Calculated properties

formula & symmetry & measured & theory & remark & volume [Å³ per atom] \\
\hline
CMn₆N₂ & P3̄1m, #162 & - & DFT-r2SCAN & doubtful & 10.1 \\
Al₃Rh₂ & P3̄m1, #164 & - & DFT-PBEsol & - & 15.2 \\
LaFeGe3 & I4mm & volume 19.01 Å³/atom (295 K, diffraction) & PET-OMat-S (machine-learned potential) & - & 19.1 \\
F₆Mn₂Sn & P3̄1m, #162 & - & PET-OMat-S (machine-learned potential) & - & 15.7 \\
AlC₃MoNb₂ & Cm, #8 & - & PET-MAD-S 1.6 (machine-learned potential) & - & 11.6 \\
Ba2CaPbTi4O12 & Fmm2 & - & DFT-r2SCAN & - & 12.5 \\
Al₆Cu & C2/m, #12 & - & DFT-PBEsol & - & 15.4 \\
NbMoPt4 & Pmmm & - & PET-OMat-S (machine-learned potential) & - & 15.8 \\
Ag₄Ge₈HfNb₃ & I4mm, #107 & - & PET-OMat-S (machine-learned potential) & - & 17.4 \\
MnRh6Cd5 & Cmmm & - & DFT-r2SCAN & - & 16.1 \\
AuPdTi₄ & P4/mmm, #123 & - & DFT-PBEsol & - & 16.1 \\
YRhGe & Pnma & - & MACE-MPA-0 (machine-learned potential) & - & 19.1 \\
CaZnIn & P-62m & - & DFT-PBEsol & - & 23.2 \\
ordered CdSe₀.₄S₀.₂Te₀.₄ & Imm2, #44 & - & Stillinger-Weber (force field) & - & 29.4 \\
Al₂Ir₂NiZnZr₃ & Amm2, #38 & - & DFT-PBEsol & - & 16.4 \\
Hf6FeNi & Fmmm & - & DFT-PBEsol & - & 18.1 \\